{"formula": "monoclinic PtNi₃Ge₂Si₂", "sg": "Pm", "xc": "LDA", "remark": "doubtful: it includes the strain energy of another functional's geometry", "formation energy [eV/atom]": -0.52}
{"formula": "orthorhombic Sn₂ZrTiO₆", "sg": "Amm2", "xc": "HSEsol", "calculated minimum direct band gap [eV]": 2.694}
{"formula": "Ge5S4Se6", "sg": "P-3m1", "case": "+3.6% biaxial strain in the (0001) plane", "xc": "vdW-DF-C09", "volume [Å^3/atom]": 21.1}
{"formula": "hexagonal Cd₃Ga₂Ge₃C₂", "sg": "P6̄m2", "case": "P = 3 GPa", "xc": "LDA", "density of states N(E) averaged over approximately EF ± 0.2 eV [states/eV per atom]": 0.428}
{"formula": "orthorhombic strontium zirconate", "sg": "Pnma", "expt.": "volume = 13.79 Å³/atom (diffraction)", "xc": "vdW-DF-C09", "volume [Å^3/atom]": 13.8}
{"formula": "In2SeS", "sg": "Cm", "case": "Cm order with 50% unlike pairs", "xc": "PBE+D3(BJ)", "volume [Å^3/atom]": 27.8}
{"formula": "tetragonal CsAgF₂", "sg": "P4/mmm", "xc": "PBE", "ρ [g cm⁻³]": 5.137, "mean nearest-neighbour (NN) spacing [Å]": 2.787, "unit-cell parameter a [Å]": 4.021, "unit-cell parameter c [Å]": 5.574, "average distance from the Ag site to its 6 nearest neighbors [Å]": 2.824}
{"formula": "trigonal HgZn₃S₄", "sg": "P3m1", "case": "(0001) in-plane biaxial strain of +1.5%", "xc": "PBE", "calculated Eg [eV]": 0.82}